## trigonal Ta3Cr7FeAl (P3m1, no. 156)
GGA-PBEsol results
volume per atom: 13.0 Å³ per atom

## orthorhombic ZrCo5NiGe6 (Cmm2, no. 35)
MACE-MPA-0 (machine-learned potential) results
volume per atom: 13.4 Å³ per atom

## NiPdSi (P4/nmm)
MS-PBEl results
N(E) within ~0.2 eV of EF: 0.135 states/eV per atom

## PbSb2O6-type manganese antimonate
LDA results
maximum atom-resolved spin moment: 4.366 μB
experiment: MnSb2O6 (P321): ordered moment 4.12 μB (for Mn, 6 K, neutron powder diffraction)

## SbAs3Te6 (P21/m), +2.4% biaxial strain in the (001) plane
TM results
theoretical Eg^dir: 0.522 eV

## Nb3P2 (P4/mbm)
HSE results
volume per atom: 15.2 Å³ per atom

## trigonal Ba3Fe2SnO9 (P-3m1, no. 164)
PBEsol+DMFT results
theoretical Eg: 0.00 eV

## rhombohedral Rb2Sn2O3 (R-3m, no. 166), sheared by +1.2% between the [1-100] and [0001] axes
optB88-vdW results
E_strained − E_unstrained: 0.211 meV per atom
shear stress: 0.154 GPa

## cubic Lu6In2O (Fm-3m, no. 225)
r²SCAN results
volume per atom: 23.1 Å³ per atom

## CaF2 (Fm-3m)
WC results
theoretical Eg: 7.18 eV
experiment: band gap 12.2 eV

## orthorhombic Ca2Al3Ga5 (Amm2, no. 38), +2% equibiaxial strain in (010)
HSE results
theoretical Eg: 0.00 eV

## monoclinic Mg2Ru3O8 (C2/m, no. 12)
HSE results
volume per atom: 10.8 Å³ per atom